Simulation summary

SnMnCu₂ (space group Cmcm, no. 63), (001) facet, 6.5 Å slab by WC → work function φ 4.38 eV
B3P2N, sheet by GFN1-xTB (tight binding) → in-plane ⟨Y2D⟩ 157.4 N/m
HfZrSi2O8 (space group I-4m2), neutral Hf-on-Si antisite (site 1 of 2), 36-atom cell, from the pure elements by PET-OMat-S (machine-learned potential) → formation energy E_f 0.95 eV
BST 50/50 (space group Fm3̄m, no. 225) by AM05 → ΔHf -3.11 eV per atom
hexagonal rhenium diboride, Mo dopant on a Re site, with 12.5% molybdenum by r2SCAN → a-axis length 2.905 Å, c 7.511 Å, ⟨d⟩ from the doped site to its 8 NNs 2.264 Å, relative variation of the volume per atom 0.393 %
stishovite (silicon(IV) oxide) (space group P4₂/mnm, no. 136), with +1.5% equibiaxial strain applied parallel to (001) by r2SCAN → theoretical width of the largest electronic gap close to EF 5.809 eV, theoretical occupied-unoccupied gap 5.809 eV; vs lab value: unstrained SiO2 (P42/mnm): optical gap 8.75 eV (single crystal, 290 K, optical absorption threshold)
inverse Heusler RuMn₂Si, (110) facet, 8.1 Å slab by PBE (remark: doubtful) → work function φ 4.46 eV
InGa2AlO6 (space group Cm) by PBEsol → theoretical width of the largest electronic gap close to EF 1.946 eV, theoretical occupied-unoccupied gap 1.946 eV
MgLi (space group Amm2, no. 38), neutral vacant Li site, (101̄0)-oriented, in-plane biaxial strain of -1.5%, supercell size 32 atoms by PBE → N(E) within ~0.4 eV of EF 0.454 states/eV per atom
IrCo₃Mn₄Si₄ (space group Pm, no. 6) by LDA → magnetization M 0.83 Bohr magnetons per atom
AlNiRuTi (space group P4mm, no. 99) by PBEsol → softest optical mode frequency at q = 0 (negative if unstable) 171.8 cm^-1
TaNb2C3 (space group P-3m1), Pb substituting for Nb, 1 in 8 by r2SCAN (remark: doubtful: it includes the strain energy of another functional's geometry) → substitutional energy 7.82 eV
Al₆GaAs₅Sb₂ (space group Cm, no. 8), neutral vacant Al site (site 2 of 6), 42 atoms/cell by r2SCAN (remark: doubtful: the moment doesn't fit the electron count, so bands are partly filled on this k-mesh) → total magnetization of the cell 0.518 μB, largest on-site spin moment 0.150 μB
roquesite (copper indium disulfide), (110) facet, 7.9 Å slab by PBE → ionization potential (IP) 5.10 eV; vs lab value: CuInS2 (I-42d): ionisation energy 5.05 eV
NbTaN₂ (space group Amm2, no. 38), (100) facet, 7.4 Å slab by SCAN (remark: doubtful: it includes the strain energy of another functional's geometry) → surface energy γ 3.26 J m⁻²
B3 zinc monoxide by PBE → theoretical Eg 0.66 eV; vs lab value: band gap 3.27 eV (zinc blende)
Bi₃SbSeTe₅ (space group P1, no. 1), Sn dopant on a Bi site (next to 1 Se and 5 Te), substituted fraction x = 1/9 by PBE+D3(BJ) → a-axis length 4.311 Å, lattice constant b 7.437 Å, c 10.32 Å, ⟨d⟩ from the doped site to its 6 NNs 3.062 Å, relative variation of the volume per atom -1.188 %
LiHgTe (space group Pnma, no. 62), (100) facet, 11.8 Å slab by PBEsol (remark: doubtful: the cells may differ in a second way, such as a distortion that only some of them made, so their differences needn't come from the stated change) → N(E) within ~0.2 eV of EF 0.116 states/eV per atom
Ta₃HfO₈ (space group C2/m, no. 12) by PBEsol → average volume per atom 11.9 Å³/atom
Cd₂PI (space group P3m1, no. 156) by PBEsol → average volume per atom 31.0 Å³/atom
In₆ZrSr (space group P4/mmm, no. 123) by rVV10 → N(E) within ~0.4 eV of EF 0.507 states/eV per atom
Al₃GaZnMg₅O₁₂ (space group Cm, no. 8) by PBE → density ρ 3.643 g/cc, mean nearest-neighbour (NN) spacing 1.942 Å, a-axis length 27.51 Å, lattice constant b 3.190 Å, c 5.513 Å, angle between the a and c axes of the conventional cell 93.91 °
BiPTa2O4S4 (space group Cm), sheet, 1 layer by HSE06 (remark: doubtful) → electron affinity χ 3.69 eV
iron monoantimonide (space group P6₃/mmc, no. 194), (112̄0) facet, 6.0 Å slab by PBE → magnetization M 1.00 Bohr magnetons per atom
W₃TaGe₄Si₄ (space group Cm, no. 8) by MACE-MPA-0 (machine-learned potential) → bulk modulus B0 212 GPa
AlGaSc₂N₄ (space group P4/mmm, no. 123), (110) facet, 8.7 Å slab by PBEsol → mean nearest-neighbour (NN) spacing 2.069 Å, height difference between the highest and lowest nuclei in the film 6.551 Å, shortest interatomic distance d_min 1.973 Å
Al₄Li₅ (space group P3̄m1, no. 164), (101̄0) facet, 3.8 Å slab by PBE+D3(BJ) → theoretical Eg 0.00 eV
hafnium zirconate (space group Pc, no. 7), (010) facet, 10.1 Å slab by HSE06@PBE → theoretical minimum vertical band gap 5.328 eV
In₄N₂PAs (space group I4̄2m, no. 121), neutral vacant As site, vs. pure elements, 32 atoms/cell by MACE-MPA-0+D3(BJ) (machine-learned potential) → formation energy E_f 1.24 eV
BN (space group Fmm2), sheet, 4 layers by PBE → ionization potential (IP) 5.69 eV
GaInS₂ (space group R3m, no. 160), two-dimensional crystal, 2 ML by LDA → cleaving energy 0.24 J m⁻²
Ga₂SiO₅ (space group Pnma, no. 62), neutral vacant Ga site (6-fold site), 32 atoms/cell by PBE → theoretical width of the largest electronic gap close to EF 2.836 eV, theoretical occupied-unoccupied gap 0.000 eV